First-principles data

[mTASK] Ba2LaRuO6 in #148 (remark: not the ground state): maximum site-projected spin moment = 2.242 μ_B; vs experiment: Ba2LaRuO6 (P-1): ordered moment = 1.96 μB (powder, for Ru, neutron diffraction)
[PBEsol+SOC] NaVCl3 in #194 (remark: not the ground state): maximum site-projected spin moment = 2.581 μ_B, largest absolute orbital contribution to an atom's magnetic moment = 0.033 μ_B
[DFT (LDA)] V3GaO8 in Cm, -2.4% uniaxial strain along [010]: maximum site-projected spin moment = 0.965 μ_B
[hybrid DFT (HSE06)] V6WO12 in R-3: maximum site-projected spin moment = 1.656 μ_B
[DFT (r2SCAN)] La2Mn2O3Se2 in #139: maximum site-projected spin moment = 4.112 μ_B; vs experiment: ordered moment = 4.147 μB (for Mn, 6 K, neutron powder diffraction)
[HSE12] Ba2MnTeO6 in #225 (remark: not the ground state): maximum site-projected spin moment = 4.464 μ_B; vs experiment: ordered moment = 4.34 μB (for Mn, 2.1 K, neutron powder diffraction)
[DD-r²SCANH] Sr2MnSnO6 in #87, +2.4% biaxial strain in the (001) plane: maximum site-projected spin moment = 2.890 μ_B
[r²SCAN+rVV10] AgNi2AlO4 in I-42m, +2.4% biaxial strain in the (110) plane: maximum site-projected spin moment = 1.627 μ_B, elastic strain energy = -48.04 meV atom⁻¹, average in-plane stress (σxx + σyy)/2 (tensile > 0) = -1.053 GPa